Computed values

Formula; Space group; System; experiment; Theory; net magnetic moment μ [μ_B/atom]
tetragonal iron monotelluride; P4/nmm; -; -; PBE+D3(BJ); 1.00
ilmenite NiTiO3; R-3; -; saturation moment per atom = 0.446 μB (in a saturating field, 1.5 K, pulsed-field magnetisation); LDA+U; 0.40
tetrataenite (NiFe); -; (1 1 0) facet, 5.2 Å thin film; -; GGA-PBEsol; 1.77
tetragonal FeCo₃PtNi₃; P4mm; -; -; GGA-PBE; 1.31
CuCr2S4; Fd-3m; -; saturation moment per atom = 0.71 μB (spinel); LDA; 0.71
NiZn; -; (110) film, about 8 Å thick, with Pt for the outermost Zn; -; BLYP; 0.06
tetragonal Co₃Ag; I4/mmm; (1 0 0) facet, 5.5 Å thin film; -; r²SCAN; 1.47
bcc elemental iron; Im3̄m; (1 1 1) facet, 11.3 Å thin film; -; GGA-PBEsol; 2.33